Simulation summary

* orthorhombic TaSi₂ (Cmcm): rev-vdW-DF2 volume per atom 15 Å³ per atom; vs experiment: TaSi2 (P6422): volume 14.47 Å³/atom (diffraction)
* rhombohedral CaSnO₃ (R3̄), -1% biaxial strain in the (0001) plane: PET-OMAD-S (machine-learned potential) volume per atom 13 Å³ per atom; vs experiment: unstrained CaSnO3 (R-3): volume 13.29 Å³/atom (diffraction)
* A15 V₃Au (Pm3̄n), -1.6% biaxial strain in the (110) plane: r2SCAN+SOC volume per atom 14 Å³ per atom; vs experiment: unstrained V3Au (Pm-3m): volume 15.57 Å³/atom (diffraction)
* Ti2Si (P4/nmm): DFT (LDA) volume per atom 15 Å³ per atom
* tetragonal AuAgCu₂ (I4/mmm): rev-vdW-DF2 volume per atom 15 Å³ per atom
* cubic TiTaW₂ (F4̄3m): DFT (r2SCAN) volume per atom 16 Å³ per atom
* trigonal Ta₂W₂MoN₅ (P3m1), +0.8% uniaxial strain along [0001]: DFT (r2SCAN) volume per atom 10 Å³ per atom
* tetragonal NaCuC₂ (P4/mmm): vdW-DF-cx volume per atom 17 Å³ per atom
* hexagonal ScInSe₂ (P6₃/mmc), -1% biaxial strain in the (0001) plane: r2SCAN+rVV10 volume per atom 25 Å³ per atom
* tetragonal V₅MoNi₂ (P4̄m2): PET-OMat-S (machine-learned potential) volume per atom 13 Å³ per atom
* Y4PAsBi2 (P2/m): rev-vdW-DF2 volume per atom 27 Å³ per atom
* orthorhombic PbSnSe₂ (Pmmn): DFT (r2SCAN) volume per atom 28 Å³ per atom
* monoclinic SrPbCdO₂ICl (Cm): MS-B86bl volume per atom 26 Å³ per atom
* trigonal GaSiO₃ (P3̄1m): PBEsol+D3(BJ) volume per atom 11 Å³ per atom
* chalcopyrite ZnGeP₂ (I4̄2d): DFT (PBEsol) volume per atom 20 Å³ per atom; vs experiment: volume 20.05 Å³/atom (diffraction)
* trigonal IrAg₂CuAl₄ (P3m1): DFT (r2SCAN) volume per atom 16 Å³ per atom